DFT results

CuZnSn2O6 in R3, #146 (at 16 gigapascals) was studied in DFT (PBE), where its volume equals 11 Å³ per atom. Within r2SCAN meta-GGA, CuAu-ordered GaInSb2 in P-4m2, #115 (remark: doubtful: the gap is so narrow that the bands may be crossed or inverted) is found to have a calculated smallest direct gap of 0.112 eV. As measured, Ga0.5In0.5Sb (alloy, F-43m) has a band gap of 0.34 eV. A freestanding sheet of WMoO4 was studied in DFT (PBEsol), where its hole mass (harmonic mean over directions) equals 0.751 m_e. Within DFT-LDA, HfGe2SiO8 in C2/m, #12 is found to have a bulk modulus of 256 GPa. Within DFT-LDA, Cs2LiBiCl6 in P4/mmm, #123 (remark: doubtful) is found to have a hole mass (harmonic mean over directions) of 2.040 m_e. Within HSE03, ScAgO2 in P6_3/mmc, #194 is found to have a calculated band gap of 3.3 eV. Experiment gives ScAgO2 (R-3m) an optical gap of 3.8 eV (powder, diffuse reflectance). Al2PAs in R3m (at 4 GPa) was studied in DFT (PBE), where its mean electron mass equals 0.32 electron masses. Within PET-OMAD-S (machine-learned potential), rock-salt InSb in Fm-3m (remark: without LO-TO splitting) is found to have a top optical phonon of 105 cm⁻¹. In the lab, InSb (zinc blende, F-43m) shows a highest zone-centre phonon of 180 cm⁻¹ (Raman spectroscopy). K2CuCl4 in P4/mmm, #123 was studied in PET-OMat-S+D3(BJ) (machine-learned potential) (remark: not the ground state), where its energy of formation equals -1.6 eV per atom. Experiment gives K2CuCl4 (phase not stated) a formation enthalpy of -1104 kJ/mol (single crystal, 298.15 K). Within DFT (PBE), Sr2RhO4 in I4/mmm, #139 is found to have a net moment of 0.1 μB per atom. GaAsP2Se6 in P21 was studied in rev-vdW-DF2, where its volume equals 25 Å³ per atom. Within LAK, In2AlNSb2 in I-4m2, #119 ((001) biaxial strain, ε = -2%) is found to have a volume of 27 Å³ per atom. S in P3_221, #154 was studied in PBE+D4, where its volume equals 24 Å³ per atom. In the lab, S (Fddd) shows a volume of 25.52 Å³/atom (diffraction). SnNiF4 in C2/c was studied in PBE+U, where its calculated gap between filled and empty bands at the mesh's k-points, which can be wider than the band gap (0 if under 0.1 eV) equals 3.52 eV. α-quartz-type GaAsO4 in P3121 (-0.8% biaxial strain in the (10-10) plane) was studied in HSE06@PBE, where its calculated band gap equals 5.1 eV. BaTi2SnO6 in P4/mmm, #123 was studied in DFT (PBEsol) (remark: without LO-TO splitting), where its top optical phonon equals 699 cm⁻¹. Within DFT (PBE), diamond-cubic Ge in Fd-3m (at 1.5 GPa) is found to have a volume of 24 Å³ per atom. When Ge (Fd-3m) at ambient pressure is measured, the volume is 22.63 Å³/atom (298 K, diffraction). PtCoOSe in R3m was studied in PW91, where its volume equals 14 Å³ per atom. Na3LiEu2Si8 in Ima2, #46 was studied in PBE+U, where its net moment equals 1.0 μB per atom. Within DFT-LDA, HfZr3Se8 in P-43m is found to have an energy of formation of -1.1 eV per atom. TaVO4 in Pmn2_1, #31 was studied in SevenNet-0 (machine-learned potential) (remark: without LO-TO splitting), where its top optical phonon equals 760 cm⁻¹. HfZrN2 in P4/mmm (at 9 GPa) was studied in DFT (PBEsol), where its calculated band gap equals 0.0 eV. Within r2SCAN meta-GGA, Mg3Au in P6_3/mmc, #194 (in the unit cell of Mg3Ir) is found to have a mean distance to the nearest neighbour of 2.655 Å and a mean distance from the Au site to its 11 nearest neighbours of 2.830 Å. Within r2SCAN meta-GGA, HfZr2TaSi4 in Pmmm, #47 (remark: doubtful: it includes the strain energy of another functional's geometry) is found to have an energy of formation of -0.4 eV per atom. Sn3GeO4 in Cm (at 6 GPa) was studied in rev-vdW-DF2, where its lattice constant a equals 4.742 Å, its lattice constant b equals 4.585 Å, its lattice constant c equals 11.02 Å, its density equals 6.832 g/cm³, its mean distance to the nearest neighbour equals 2.068 Å and its shortest distance from Ge to its first shell of neighbours equals 1.927 Å. Within DFT-LDA, Mg2AsBr in R3m is found to have a lowest optical phonon at the zone centre (negative if imaginary) of 42.40 cm⁻¹. Within rev-vdW-DF2, In3GaSe2S2 in P3m1, #156 ((0001) biaxial strain, ε = +4.5%) is found to have an energy relative to the unstrained cell of 23.78 meV/atom and a mean in-plane stress, positive in tension of 2.969 GPa. AlIn3N4 in Cm, #8 ((010) biaxial strain, ε = -2.25%) was studied in PET-OMAD-S+D3(BJ) (machine-learned potential), where its volume equals 14 Å³ per atom. MgCd2HgTe4 in Cm (-2.4% uniaxial strain along [001]) was studied in HSE06+D3(BJ), where its calculated smallest direct gap equals 1.436 eV. Within EAM (force field), FePt2Co in P4/mmm, #123 is found to have a lowest optical phonon at the zone centre (negative if imaginary) of 102.8 cm⁻¹. Mo3VSe8 in Pmm2 was studied in r2SCAN+D3(BJ), where its volume equals 20 Å³ per atom. antipolar orthorhombic HfO2 ((001) biaxial strain, ε = +1.6%) was studied in DFT (PBEsol), where its volume equals 12 Å³ per atom. In experiments on unstrained HfO2 (Pbca), the volume is 11.04 Å³/atom (diffraction).